First-principles data

[r2SCAN] Ta-W compound Ta3W5 (Im-3m, No. 229), Nb replacing Ta (Nb_Ta), site fraction 1/12: ΔE_sub = 0.12 eV
[WC] Heusler MnCo2Ge: electronic DOS in a window of about ±0.4 eV centered on the Fermi energy = 0.410 states/eV per atom, near-E_F spin polarization = 63.82 %, highest spin moment of any atom = 2.939 Bohr magnetons [experimental value: ordered moment = 3.6 μB (L21, for Mn)]
[PET-OMat-S (machine-learned potential)] cadmium zinc selenide (CdZnSe2) (C2, No. 5), neutral Zn interstitial (Zn_i), pure-element reservoirs, 36-atom supercell: E_form = 1.82 eV
[PET-MAD-S 1.6 (machine-learned potential)] Sr-Au-Al compound SrAuAl6 (P4/mmm, No. 123): mean atomic volume = 20.5 Å³/atom
[PBEsol] (010)-oriented HfTi2GeO8 surface (Immm, No. 71), d_slab = 9.7 Å: calculated electronic band gap = 1.45 eV
[r2SCAN] YNi2SiP (I4mm): calculated electronic band gap = 0.00 eV
[HSE06] Mg-Sc-Pd-Sn compound MgScPd4Sn2 (R-3m, No. 166): electronic DOS in a window of about ±0.2 eV centered on the Fermi energy = 0.343 states/eV per atom
[MACE-MPA-0 (machine-learned potential)] Mg2Cd4S4TeSe (Cm, No. 8): bulk modulus = 46 GPa
[rMS-RPBEl] zirconium arsenide (Zr7As4) (P-1, No. 2), Bi replacing As (Bi_As) (site 4 of 4), site fraction 1/16: electronic DOS in a window of about ±0.4 eV centered on the Fermi energy = 0.672 states/eV per atom
[r2SCAN] cinnabar-type CdTe, Pb replacing Cd (Pb_Cd), site fraction 1/12: cell length a = 4.559 Å, c = 10.62 Å, ⟨d⟩ from the doped site to its 4 NNs = 3.160 Å, relative variation of the volume per atom = 0.751 %
[r²SCAN+D3(BJ)] Al3B5N5P3 (Cm, No. 8), two-dimensional crystal, 2 ML (remark: doubtful: the cell may not be fully relaxed): electron affinity χ = 4.07 eV
[rMS-RPBEl] Mg-Y-Pd-Sn compound Mg2YPd4Sn (R-3m, No. 166), neutral Y vacancy (V_Y), pure-element reservoirs, 32-atom supercell (remark: doubtful: it includes the strain energy of another functional's geometry): E_form = 3.03 eV
[LDA] Ti-Fe-Co-Ga compound TiFeCoGa (F-43m, No. 216): electronic DOS in a window of about ±0.2 eV centered on the Fermi energy = 0.210 states/eV per atom, mean carrier speed at the Fermi energy = 2.327 10⁵ m/s
[HISS] Ni-Zn compound Ni7Zn3 (C2/m, No. 12), (010) surface plane, d_slab = 3.6 Å (remark: doubtful: it includes the strain energy of another functional's geometry): surface energy σ = 1.25 J/m2
[r2SCAN] LaRuAsO (P4/nmm, No. 129): cell length a = 4.124 Å, c = 8.570 Å [experimental value: a = 4.119 Å]
[BEEF-vdW] Ga5AlAs4Sb2 (P3m1), Te substituting for Sb (next to 4 Ga), 1 in 8: calculated energy gap between occupied and unoccupied states = 0.000 eV
[MVS] gold tin antimonide (AuSn4Sb2) (C2/m, No. 12), (100) surface plane, d_slab = 11.9 Å (remark: doubtful): electronic DOS in a window of about ±0.2 eV centered on the Fermi energy = 0.389 states/eV per atom
[r²SCAN+rVV10+SOC] PbSnSSe (Pm, No. 6), neutral Pb on the Sn site (Pb_Sn) (next to 3 Se), pure-element reservoirs, 32-atom supercell (remark: doubtful: it includes the strain energy of another functional's geometry): E_form = -0.09 eV
[HSE06] hafnium copper germanide (Hf2CuGe) (P21/m, No. 11), (010) surface plane, d_slab = 7.5 Å: work function φ = 3.56 eV
[r2SCAN] zirconium aluminum silicide (Zr2AlSi2) (C2/c, No. 15), (010) surface plane, d_slab = 5.2 Å: electronic DOS in a window of about ±0.2 eV centered on the Fermi energy = 0.500 states/eV per atom
[HSE12] barium osmium fluoride (BaOsF6) (R-3m, No. 166), Ca replacing Ba (Ca_Ba), site fraction 1/4 (remark: doubtful): calculated largest energy gap near the Fermi level = 2.818 eV
[HSE06] magnesium tungsten oxide (Mg2WO5) (Cmcm, No. 63), F replacing O (F_O) (3-fold site), site fraction 1/30: calculated largest energy gap near the Fermi level = 2.594 eV, calculated energy gap between occupied and unoccupied states = 1.448 eV, net magnetic moment of the simulation cell (spin only) = 1 Bohr magnetons, highest spin moment of any atom = 0.442 Bohr magnetons
[PBEsol] iridium germanide (Ir3Ge) (I4/mcm, No. 140): electronic DOS in a window of about ±0.4 eV centered on the Fermi energy = 0.626 states/eV per atom
[MS0] MgZn7S7Se (P3m1), neutral Zn vacancy (site 2 of 7), 48-atom cell, from the pure elements (remark: doubtful: it includes the strain energy of another functional's geometry): E_form = 4.16 eV